DFT results

Calculations on Y₃PSb₂ (space group Fmmm, #69) with CHGNet 0.3.0 (machine-learned potential) yield a volume of 27.7 Å³/atom.
With GGA-PBEsol, we obtain for a neutral vacant tellurium site (Va_Te) (site 2 of 7) in Hg₄Zn₃Te₇ (space group Cm, #8) (42-site supercell, all Δμ = 0 relative to the elemental phases) a formation energy of 1.85 eV.
With r2SCAN meta-GGA, we obtain for the (10-10) face of TiFeP (space group P-62m, #189) (15.3 Å thick) (remark: doubtful) a density of states within about 0.2 eV of the Fermi level of 0.548 states/eV per atom, a spin polarisation near the Fermi level of -7.38 % and a largest spin moment on one atom of 2.696 μB.
Calculations on a neutral selenium self-interstitial (Seᵢ) in CaCu₂Sb₂O₄Se₂ (space group I4/mmm, #139) (44-site supercell, all Δμ = 0 relative to the elemental phases) with rVV10 (remark: doubtful: it relaxed to a cell whose proportions differ from the given one's by over 8%) yield a formation energy of 1.17 eV.
With r2SCAN meta-GGA, we obtain for the (100) face of Zr₂AgAl₂ (space group P4/mbm, #127) (9.9 Å thick) a calculated band gap of 0.00 eV.
With DFT-LDA, we obtain for an indium atom occupying an aluminum lattice site (In_Al) (site 1 of 4) in AgAl₇ (space group R-3m, #166) (1 out of 28) (remark: doubtful: it includes the strain energy of another functional's geometry) a substitution energy of 0.71 eV.
With HISS, we obtain for a neutral In-on-As antisite (site 3 of 5) in In7AlAs5Sb3 (space group Pm) (32-atom cell) (remark: doubtful: the moment doesn't fit the electron count, so bands are partly filled on this k-mesh) a calculated gap between filled and empty levels of 0.000 eV, a net spin moment of the cell of 1.25 μB and a largest spin moment on one atom of 0.200 μB.
Calculations on the (110) face of VRh₃Ga₂ (space group P4/mmm, #123) (6.0 Å thick) with r2SCAN meta-GGA yield a work function of 4.65 eV.
Calculations on Y₃AsSb₂ (space group Fmmm, #69) with CHGNet 0.3.0 (machine-learned potential) yield a volume of 28.3 Å³/atom.
Calculations on a tellurium atom occupying a molybdenum lattice site (Te_Mo) in wolframite-type MgMoO₄ (Te doping level: 12.5%) with mBJ yield a calculated widest gap near the Fermi level of 3.393 eV and a calculated gap between filled and empty levels of 3.393 eV. In the lab, undoped MgMoO4 (C2/m) shows a band gap of 4.97 eV (single crystal, optical absorption edge).
With GGA-PBEsol, we obtain for a tellurium atom occupying a sulfur lattice site (Te_S) in Ag₂Al₂SSe₃ (space group C2, #5) (1 out of 4) a substitution energy of 1.10 eV.
Calculations on the (110) face of L10 VRh (9.5 Å thick) with vdW-DF (remark: doubtful: it includes the strain energy of another functional's geometry) yield a surface energy of 2.40 J/m2.
Calculations on Ba₃Au (space group R-3m, #166) with r2SCAN meta-GGA yield a lattice constant a of 4.706 Å, a lattice constant c of 34.48 Å, a density of 4.587 g/cm³, a mean distance to the nearest neighbour of 3.623 Å and a shortest distance between two atoms of 3.262 Å.
With MS-B86bl, we obtain for an indium atom occupying a silicon lattice site (In_Si) in W₄C₃Si (space group P6₃/mmc, #194) (In doping level: 25%) a density of states within about 0.4 eV of the Fermi level of 0.480 states/eV per atom.
Calculations on an oxygen atom occupying a fluorine lattice site (O_F) (site 1 of 3) in a sheet of In₃SeF₇ (1 out of 21) with HSE06 hybrid DFT (remark: doubtful) yield an ionization potential of 7.78 eV.
Calculations on a (10-11) film of AlB2 (about 10 Å thick, with Mn for the outermost Al) with GGA-PBEsol yield a mean distance to the nearest neighbour of 1.891 Å, a height between the outermost atoms of 8.441 Å and a distance from a replaced site to the nearest atom of the rest of the film of 2.196 Å.
Calculations on LaFe₂Si (space group R3m, #160) with PET-OMat-S (machine-learned potential) yield a volume of 18.2 Å³/atom.
Calculations on Ba₃SrO₄ (space group Cmmm, #65) with HSE06 hybrid DFT yield a formation energy of -2.59 eV/atom.
With HSE06 hybrid DFT, we obtain for TaPtCu4 (space group F-43m) a formation energy of -0.18 eV/atom.
With rVV10, we obtain for the (110) face of TiPtAu (space group I4mm, #107) (11.8 Å thick) (remark: doubtful: it includes the strain energy of another functional's geometry) a surface energy of 1.56 J/m2.
With GGA-PBEsol, we obtain for a neutral nickel antisite on the vanadium site (Ni_V) in VNi₃Se₄ (space group P-43m, #215) (32-site supercell, all Δμ = 0 relative to the elemental phases) a formation energy of 1.53 eV.
Calculations on Y₈CoAgAu (space group Cm, #8) with PET-OMat-S (machine-learned potential) yield a transverse speed of sound in a polycrystal of 1.770 km/s and an elastic Debye temperature of 198.0 K.
With HISS, we obtain for Mg₄NiRhCo₂Sb₄ (space group I222, #23) a magnetic moment of 0.31 μB/atom.
Calculations on YPd₄Sb₂ (space group P4₂/mnm, #136) with r2SCAN meta-GGA yield a volume of 19.2 Å³/atom.